Computed values

r2SCAN predicts that sulfur at the selenium position (site 1 of 4) in ordered PtSe1.6Te0.4 (P-1) (substitution level 1/16) has a density of states within about 0.4 eV of the Fermi level of 0.249 states/eV per atom. r2SCAN predicts that silver at the cobalt position (14-fold site) in Al5Ni2Co2Ru (Cm) (substitution level 1/6) has a density of states within about 0.4 eV of the Fermi level of 0.267 states/eV per atom, a spin polarisation near the Fermi level of 0.00 %, a net spin moment of the cell of 5.917 μB and a largest spin moment on one atom of 1.139 μB. vdW-DF-cx predicts that Ni6AuZn5 (P2/m) has a density of states within about 0.4 eV of the Fermi level of 0.457 states/eV per atom. MGGAC gives Zn4La4Si3Ge (Imm2) a density of states within about 0.4 eV of the Fermi level of 0.563 states/eV per atom. BEEF-vdW predicts that L1₂-ordered AgPt3 has a density of states within about 0.4 eV of the Fermi level of 0.869 states/eV per atom. HSE06 predicts that InCu4Mn (P6_3mc) has a density of states within about 0.4 eV of the Fermi level of 0.225 states/eV per atom, a spin polarisation near the Fermi level of 13.62 % and a largest spin moment on one atom of 4.497 μB. Measurements on InCu4Mn (P63mc) find an ordered moment of 4.5 μB (for Mn, at 22 K, by neutron diffraction). r2SCAN predicts that HfZrO (P2/m) has a density of states within about 0.4 eV of the Fermi level of 0.267 states/eV per atom. PBEsol gives a neutral arsenic antisite on the iridium site (site 2 of 3) in CuIr4La2As3 (P-4m2) (40-atom supercell) a density of states within about 0.4 eV of the Fermi level of 0.442 states/eV per atom. r2SCAN+rVV10+SOC predicts that W substituting for Ta in TaNb2AlB8 (P6/mmm) (1 in 4) has a density of states within about 0.4 eV of the Fermi level of 0.248 states/eV per atom. r2SCAN predicts that the neutral tungsten vacancy (next to 4 Ta and 4 W) in W2TaTi (F-43m) (32-atom supercell) has a density of states within about 0.4 eV of the Fermi level of 0.950 states/eV per atom. r2SCAN gives Ga4Ir2Sc (R-3m) a density of states within about 0.4 eV of the Fermi level of 0.409 states/eV per atom. HSE06+D3(BJ) gives Pt3HfSe5Te3 (P3m1) a density of states within about 0.4 eV of the Fermi level of 0.218 states/eV per atom. r2SCAN+SOC gives cadmium at the magnesium position in Ga3Pd2RhMg3 (P-62m) (substitution level 1/9) a density of states within about 0.4 eV of the Fermi level of 0.382 states/eV per atom. LDA predicts that Ga2Ru2YC (P4/mmm) has a density of states within about 0.4 eV of the Fermi level of 0.459 states/eV per atom. HISS gives the neutral selenium vacancy in Pd3Se2 (R32) (45-atom supercell) a density of states within about 0.4 eV of the Fermi level of 0.338 states/eV per atom. HSE06 gives Sb substituting for Se (site 7 of 8) in Ta2WMoSe8 (P1) (1 in 16) (remark: doubtful: the cells may differ in a second way, such as a distortion that only some of them made, so their differences needn't come from the stated change) a density of states within about 0.4 eV of the Fermi level of 0.305 states/eV per atom. MS-B86bl gives lanthanum at the yttrium position in AlPt2Y3Mg3 (P31m) (substitution level 1/9) a density of states within about 0.4 eV of the Fermi level of 0.661 states/eV per atom. r2SCAN predicts that the neutral platinum vacancy in Pd4Pt2B (Fddd) (28-atom supercell) has a density of states within about 0.4 eV of the Fermi level of 0.858 states/eV per atom. LDA predicts that Ir3ZrMg2 (P2/m) has a density of states within about 0.4 eV of the Fermi level of 0.318 states/eV per atom. AM05 predicts that a neutral zinc antisite on the antimony site (4-fold site) in Zn2Cu2Ca3Sb4 (P-3m1) (44-atom supercell) has a density of states within about 0.4 eV of the Fermi level of 0.179 states/eV per atom. r2SCAN gives Rh6TiHf3Y2 (I4mm) a density of states within about 0.4 eV of the Fermi level of 0.686 states/eV per atom and an energy of mixing from YHf2Rh3 and YTi2Rh3 in the P4/mmm structure of 8.403 meV/atom. PBEsol predicts that AlScGe (I4/mmm) has a density of states within about 0.4 eV of the Fermi level of 0.407 states/eV per atom. MS-B86bl predicts that TaMo2 (P4/mmm) has a density of states within about 0.4 eV of the Fermi level of 0.515 states/eV per atom. HSE06 predicts that a neutral Ni-on-Pt antisite (5-fold site) in Ca2Pt3NiGe4 (P-4m2) (30-atom cell) has a density of states within about 0.4 eV of the Fermi level of 0.376 states/eV per atom. HSE06 gives S substituting for Te (site 1 of 3) in Pt3PdTe8 (C2/m) (1 in 24) (remark: doubtful: the cells may differ in a second way, such as a distortion that only some of them made, so their differences needn't come from the stated change) a density of states within about 0.4 eV of the Fermi level of 0.291 states/eV per atom. PBEsol gives selenium at the arsenic position in AlGaNAs (P222_1) (substitution level 1/8) a density of states within about 0.4 eV of the Fermi level of 0.085 states/eV per atom. HSE06 gives a neutral silicon antisite on the gallium site (4-fold site) in Ga3BaSi (I4mm) (45-atom supercell) a density of states within about 0.4 eV of the Fermi level of 0.224 states/eV per atom. PBEsol predicts that a neutral zinc antisite on the lanthanum site in Zn2Cu2La (I4/mmm) (25-atom supercell) has a density of states within about 0.4 eV of the Fermi level of 0.564 states/eV per atom. WC gives L12 TaRh3 (Pm-3m) a density of states within about 0.4 eV of the Fermi level of 0.598 states/eV per atom. HSE06 predicts that Si substituting for C in Hf4C2SbTe (P-6m2) (1 in 8) has a density of states within about 0.4 eV of the Fermi level of 0.272 states/eV per atom. r2SCAN predicts that zirconium at the molybdenum position (site 1 of 3) in Mo5WN6 (R32) (substitution level 1/20) has a density of states within about 0.4 eV of the Fermi level of 0.528 states/eV per atom. PBEsol gives silicon at the germanium position in GaMnGe (P4/nmm) (substitution level 1/8) a density of states within about 0.4 eV of the Fermi level of 0.567 states/eV per atom, a spin polarisation near the Fermi level of -43.05 %, a net spin moment of the cell of 13.14 μB and a largest spin moment on one atom of 1.834 μB.